First-principles data

Bi2O2Se (space group I4/mmm, no. 139); PET-MAD-S 1.6 (machine-learned potential); volume 19 Å³/atom [observed: volume 18.49 Å³/atom (diffraction)]